DFT results

compound & symmetry & system & functional & remark & cell volume per atom [Å^3/atom] & experiment \\
\hline
NiPtSi & P4/nmm & - & PET-OMat-S (machine-learned potential) & - & 13 & - \\
AgCO$_{3}$ & #167 & - & GGA-PBEsol & - & 11 & - \\
Rb$_{2}$MnCl$_{4}$ (rubidium tetrachloromanganate(II)) & #139 & - & r²SCAN & not the ground state & 29 & volume = 29.40 Å³/atom (diffraction) \\
hexagonal close-packed yttrium & - & - & r2SCAN+SOC & - & 34 & volume = 33.79 Å³/atom (diffraction) \\
rock-salt indium phosphide & #225 & - & r²SCAN & - & 21 & InP (F-43m): volume = 25.41 Å³/atom (diffraction) \\
Pt$_{2}$Co & #139 & - & GGA-PBEsol & - & 14 & - \\
MgZnS$_{2}$ & #156 & 2 + 2 superlattice & GGA-PBEsol & - & 21 & - \\
orthorhombic Cu2GeSe3 & Imm2 & - & PET-OMAD-S (machine-learned potential) & - & 21 & Cu2GeSe3 (Cc): volume = 21.48 Å³/atom (293 K, diffraction) \\
MoCo4Pt & F-43m & - & GGA-PBEsol & - & 12 & - \\
cubic BaZrO3 & Pm-3m & - & optB88-vdW & - & 15 & volume = 14.73 Å³/atom (diffraction) \\
MoNi$_{3}$ & #221 & - & SevenNet-l3i5 (machine-learned potential) & - & 12 & MoNi3 (Pmmn): volume = 11.90 Å³/atom (diffraction) \\
KAlSb & #12 & - & HSE & - & 33 & - \\
ScSbIn$_{2}$O$_{6}$ & #146 & 2 + 2 superlattice & vdW-DF-cx & - & 13 & - \\
CuBSeS & #24 & 1 + 1 superlattice & rSCAN & - & 15 & - \\
BaZnO$_{2}$ (barium zincate) & #166 & - & rSCAN & - & 22 & BaZnO2 (P3121): volume = 16.84 Å³/atom (diffraction) \\
Ta3Rh & Pm-3n & - & MACE-MPA-0 (machine-learned potential) & - & 17 & - \\
TaNbS4 & P3m1 & 4 + 4 superlattice & r2SCAN+D3(BJ) & - & 19 & - \\
BaCo2GaAs & Cmme & 2 + 2 superlattice & PET-OMat-S (machine-learned potential) & - & 20 & - \\
HfMn$_{2}$Co$_{2}$Zn & #115 & 2 + 2 superlattice & HSE03 & doubtful & 15 & - \\
CaLaCu$_{2}$Si$_{2}$Ge$_{2}$ & #8 & 2 + 2 superlattice & HISS & - & 19 & - \\
HfTi$_{2}$AlN & #63 & - & GGA-PBEsol & - & 14 & - \\
ScNbC$_{2}$ & #194 & - & PET-OMat-S (machine-learned potential) & - & 12 & - \\
1T-hafnium disulfide & #164 & - & rVV10 & - & 23 & - \\
V3Cr3Au2 & R32 & 1 + 1 superlattice & SevenNet-0 (machine-learned potential) & - & 14 & - \\